Computed values

We ran hybrid DFT (HSE06) on monoclinic ordered RuSi0.5Ge0.5 in #4 and found that its volume is 13.5 Å³ per atom.

When Cd2TaN3 in C2/m is calculated with DFT (r2SCAN), the volume is 12.6 Å³ per atom.

We ran SevenNet-0 (machine-learned potential) on In3NAsSb in Cm (Cm order with 67% unlike pairs) and found that its volume is 26.6 Å³ per atom.

We ran DFT (PBEsol) on orthorhombic Si5Sn in #65 and found that its volume is 16.8 Å³ per atom.

When tetragonal NbIr in #123 (biaxial ε∥ = -2.4%, (100) plane) is calculated with DFT (r2SCAN), the volume is 15.4 Å³ per atom. When unstrained NbIr (P4/mmm) is measured, the volume is 15.65 Å³/atom (diffraction).

We ran HSEsol on hexagonal Ba2PtIrSb2 in #187 and found that its volume is 28.5 Å³ per atom.

When tetragonal MgGa6Al in #123 is calculated with r2SCAN+rVV10, the volume is 17.2 Å³ per atom.

We ran MACE-MPA-0 (machine-learned potential) on Fe7Ga3 in C2/m and found that its volume is 12.4 Å³ per atom.

We ran DFT (PBEsol) on tetragonal TiGeSe in #129 (under uniaxial strain of +1% in the [100] direction) and found that its volume is 16.7 Å³ per atom.

When trigonal V2TiSi2C5 in #156 is calculated with DFT (PBEsol), the volume is 11.2 Å³ per atom.

When rhombohedral CrPt2Al4 in #166 is calculated with MACE-MPA-0 (machine-learned potential), the volume is 15.5 Å³ per atom.

When orthorhombic MoO3 in #63 (biaxial ε∥ = -0.8%, (100) plane) is calculated with r2SCAN+rVV10, the volume is 12.0 Å³ per atom. Experiment gives unstrained MoO3 (Pnma) a volume of 12.69 Å³/atom (diffraction).

We ran DFT (r2SCAN) on B2 CoFe in Pm-3m and found that its volume is 11.4 Å³ per atom. As measured, it has a volume of 11.66 Å³/atom (diffraction).

We ran rigid-ion Morse (force field) on ilmenite-type ZnSnO3 in #148 (P = 10 GPa) and found that its volume is 10.6 Å³ per atom.

We ran DFT (PBEsol) on rhombohedral Cd3Hg4Se2Te5 in #160 and found that its volume is 32.7 Å³ per atom.

When rhombohedral ordered Cd0.25Hg0.75Te in #160 is calculated with DFT (LDA), the volume is 34.2 Å³ per atom.